Simulation summary

Within PBE+U, Cs3VF8 in P63mc is found to have a lattice parameter a of 8.967 Å and a lattice constant c of 7.064 Å. InGaAlSb3 in P3m1 was studied in PBE, where its lattice parameter a equals 4.503 Å, its lattice constant c equals 11.02 Å, its mass density equals 4.952 g/cm3, its average nearest-neighbour interatomic distance equals 2.720 Å, its smallest first-neighbour distance of aluminum equals 2.701 Å and its longest center-to-vertex distance in the Al coordination polyhedron equals 2.734 Å. Within PBEsol, Sc2AlN3 in No. 164 is found to have a lattice parameter a of 3.078 Å, a lattice constant c of 7.485 Å, a mass density of 4.296 g/cm3, an average nearest-neighbour interatomic distance of 2.155 Å, a smallest first-neighbour distance of aluminum of 2.103 Å and a longest center-to-vertex distance in the Al coordination polyhedron of 2.103 Å. face-centered cubic iridium (under an applied pressure of 4.5 GPa) was studied in PBE, where its lattice parameter a equals 3.857 Å, its mass density equals 22.25 g/cm3, its average nearest-neighbour interatomic distance equals 2.728 Å, its smallest first-neighbour distance of iridium equals 2.728 Å, its longest center-to-vertex distance in the Ir coordination polyhedron equals 2.728 Å and its relative volume change equals -1.242 %. When Ir (Fm-3m) at ambient pressure is measured, a = 3.839 Å and the density is 22.4 g/cm³ (298 K, rounded value).